Computed values

| Formula | Symmetry | Case | experimental value | Method | Volume [Å3/atom] |
|---|---|---|---|---|---|
| orthorhombic NiV2 | Fmmm | (010) biaxial strain, ε = +2% | - | HSE06 | 12.2 |
| Y2AlSi2 | Immm | -1% biaxial strain in the (001) plane | unstrained Y2AlSi2 (Immm): volume = 20.17 Å³/atom (diffraction) | PET-OMAD-S (machine-learned potential) | 19.5 |